Calculated properties

Al3B3N5Sb (space group Cm), at 2.5 GPa by rev-vdW-DF2 (remark: doubtful) → DOS near E<sub>F</sub> (about ±0.4 eV) 0.167 states/eV per atom
C10H6Te2 (space group P-1), -1.2% biaxial strain in the (001) plane by rVV10 → V/N 12.4 A^3/atom; vs observed: unstrained C10H6Te2 (P-1): volume = 13.11 Å³/atom (298 K, diffraction)
intermetallic Sc<sub>2</sub>ZrTiCo<sub>4</sub> (space group P4/mmm), +3.6% biaxial strain in the (100) plane by r²SCAN (remark: doubtful) → DOS near E<sub>F</sub> (about ±0.2 eV) 0.405 states/eV per atom, spin polarization near the Fermi level 60.33 %, maximum atom-resolved spin moment 1.371 μB, E<sub>strain</sub> 27.91 meV atom⁻¹, mean biaxial stress (tension positive) 7.665 GPa
lead tin sulfide Pb<sub>2</sub>SnS<sub>3</sub> (space group Pmmn) by r²SCAN → V/N 26.6 A^3/atom
CsCuBr2I (space group I4/mmm) by GAM (remark: doubtful: the gap is so narrow that the bands may be inverted) → hole effective mass m<sub>h</sub>* harmonically averaged over directions 1.577 m₀
Cd<sub>2</sub>Hg<sub>2</sub>Se<sub>3</sub>Te (space group R3m) by r²SCAN (remark: doubtful: it includes the strain energy of another functional's geometry) → E<sub>form</sub> -0.47 eV/atom
chromium silver zinc selenide Cr<sub>4</sub>AgZnSe<sub>8</sub> (space group F-43m) by r²SCAN → V/N 21.3 A^3/atom
Pb<sub>5</sub>S<sub>2</sub>Se<sub>2</sub>Te (space group C2/m), -0.75% uniaxial strain along [010] by GGA-PBEsol → E<sub>strain</sub> 0.702 meV atom⁻¹, uniaxial stress σ (positive in tension) -1.033 GPa